Computed values

crystal, space group, case, theory, remark, electron affinity χ [eV], experimental value
(110) anatase-type zirconia surface, -, 4.2 Å thick layer, LDA, -, 2.79, ZrO2 (phase not stated): electron affinity = 2.07 eV
(11-20) ordered Sc0.75Al0.25N surface, R-3m, 7.7 Å thick layer, optB88-vdW, -, 3.38, -
(100) Al3As2Sb surface, Imm2, 4.1 Å thick layer, PBEsol, -, 3.78, -
(010) bismuth selenide surface, Pnma, 4.1 Å thick layer, PBEsol, -, 4.55, -
(11-20) ordered Mg0.2Cd0.8Se0.6Te0.4 surface, R3m, 4.4 Å thick layer, WC, -, 3.38, -
4H-SnS2, P63mc, "sheet, 3 layers", LDA, -, 5.60, SnS2 (P-3m1): electron affinity = 4.24 eV
(110) c-boron nitride surface, -, 10.2 Å thick layer, PBEsol, -, 4.28, "BN (cubic, F-43m): electron affinity = -0.3 eV"
Sn2BiNbO6, R3, "2D slab, 2-layer-thick film", rev-vdW-DF2, doubtful, 3.28, -
(010) MgCd2SeTe2 surface, Cm, 11.2 Å thick layer, HSE06@PBE, -, 3.67, -
MoSSe, -, 2D slab, SCAN, -, 4.18, -
altaite (lead telluride), -, "(001) face, 12.9 Å thick layer", WC, "doubtful: the k-points may have missed a band edge, or a crossing of bands", 3.57, PbTe (Fm-3m): electron affinity = 4.6 eV (photoemission)
wurtzite ZnTe, P63mc, "(10-10) surface, 7.4 Å film", PBEsol, -, 3.43, "ZnTe (zincblende, F-43m): electron affinity = 3.53 eV"